Calculated properties

| crystal | space group | system | method | remark | result | lab value |
|---|---|---|---|---|---|---|
| RbBaSrO$_{6}$I | R3, rhombohedral | - | HSE | - | theoretical E$_{gap}$ 4.0 eV | - |
| beta-indium(II) selenide | - | uniaxially strained by +1% along [11$\bar{2}$0] | HSE06+D3 | - | volume 30 Å^3/atom | - |
| AuPd$_{4}$In | P3m1, trigonal | lattice fixed to that of AuAg$_{4}$In | GGA-PBEsol | - | resistivity ρ at 300 K 28 uOhm cm | - |
| Zn$_{2}$Cd$_{2}$SeS$_{3}$ | P1, triclinic | - | Stillinger-Weber (force field) | - | lowest optical phonon frequency at Γ (imaginary shown as negative) 74.84 cm^-1 | - |
| zinc-blende beryllium selenide | F$\bar{4}$3m, cubic | - | LDA | - | static ε$_{r}$ 8 | - |
| LaZrNbO$_{6}$ | P312, trigonal | - | r²SCAN | - | formation enthalpy -3.5 eV/atom | - |
| β-carborundum | - | shear strain of +0.75% between the [110] and [001] directions | GGA-PBEsol | - | strain energy E$_{s}$ 0.443 meV atom⁻¹; shear stress component 1.828 GPa | - |
| PdCuIn2 | Fm-3m | - | GGA-PBEsol | - | density of states within about 0.2 eV of the Fermi energy 0.235 states/eV per atom; mean Fermi velocity ⟨v$_{F}$⟩ 11.84 10⁵ m/s | - |
| Ge5C | I-4m2 | - | HSE | - | density of states within about 0.2 eV of the Fermi energy 0.015 states/eV per atom | - |
| MnPt$_{8}$ | I4/mmm, tetragonal | shear strain of +6.75% between the [100] and [001] directions | GGA-PBEsol | - | theoretical E$_{gap}$ 0.0 eV | - |
| LuIrCoIn | F-43m | - | r²SCAN | - | crystallographic density D$_{x}$ 13.44 g/cc; average nearest-neighbor distance 2.789 Å; lattice constant a 6.442 Å; average distance from the Lu site to its 8 nearest neighbors 2.789 Å | - |
| HgGa$_{4}$Sb$_{4}$Te | R3m, rhombohedral | uniaxially strained by -2% along [11$\bar{2}$0] | r²SCAN | doubtful: differences from other cells or methods may come from unequal k-meshes, smearings or other settings; without LO-TO splitting | maximum zone-center phonon frequency (no LO-TO splitting) 223 cm^-1 | - |
| Ru2RhNiAl4 | Pmm2 | -3% uniaxial strain along [100] | GGA-PBEsol | - | volume 13 Å^3/atom | - |
| Ta$_{3}$W$_{2}$Mo | Cmmm, orthorhombic | - | HSE | - | density of states within about 0.4 eV of the Fermi energy 0.553 states/eV per atom; Voigt–Reuss–Hill shear modulus 73.53 GPa; Young's modulus (Voigt–Reuss–Hill average) 201.3 GPa; Γ-point frequency of the computational cell's topmost phonon branch 237.9 cm^-1; excess enthalpy over a mechanical mixture of Cmmm W$_{5}$Mo and Cmmm Ta$_{5}$Mo -123.9 meV atom⁻¹; isotropic Poisson ratio (VRH) 0.369 | - |
| Zn$_{6}$Se$_{5}$Te | P3m1, trigonal | - | r²SCAN | without LO-TO splitting | maximum zone-center phonon frequency (no LO-TO splitting) 242 cm^-1 | - |
| zinc monoselenide (ZnSe) | - | at p = 1 GPa | LDA | without LO-TO splitting | maximum zone-center phonon frequency (no LO-TO splitting) 225 cm^-1 | ZnSe (zincblende, F-43m) at ambient pressure: highest zone-centre phonon = 207 cm⁻¹ (Raman scattering) |
| CsRb3Te2 | P-4m2 | - | r²SCAN-L | - | electron effective mass 0.33 mₑ | - |
| YSeF | P-6m2 | - | GGA-PBEsol | - | static ε$_{r}$ 17 | - |
| Zr$_{6}$Ga$_{2}$P | P$\bar{6}$2m, hexagonal | - | GGA-PBEsol | - | lowest optical phonon frequency at Γ (imaginary shown as negative) 108.1 cm^-1; phonon resistivity ρ$_{ph}$ perpendicular to c at room temperature 123.1 uOhm cm; phonon-limited resistivity along the c axis at room temperature 36.81 uOhm cm; electron-phonon coupling constant λ 0.522; electron mean free path at room temperature 2.650 nm | - |
| Ba$_{3}$CaFe$_{2}$O$_{9}$ | P$\bar{3}$m1, trigonal | - | GGA-PBEsol | - | lowest optical phonon frequency at Γ (imaginary shown as negative) -188.2 cm^-1 | - |
| H2HgF4 | C2/m | - | r²SCAN+D3(BJ) | - | volume 11 Å^3/atom | - |
| Ga$_{4}$GeSb$_{2}$Te | I$\bar{4}$2m, tetragonal | - | GGA-PBEsol | - | C$_{44}$ 38.48 GPa; isotropic Poisson ratio (VRH) 0.252; v$_{L}$ (polycrystal) 4.096 km/s; v$_{t}$ (polycrystal) 2.358 km/s; θ$_{D}$^el 258.5 K | - |
| AlBN$_{2}$ | P3m1, trigonal | at p = 2 GPa | PET-OMat-S+D3(BJ) (machine-learned potential) | - | volume 8 Å^3/atom | - |
| Ca3Mg3N4 | C2 | - | MACE-MPA-0+D3(BJ) (machine-learned potential) | - | volume 15 Å^3/atom | - |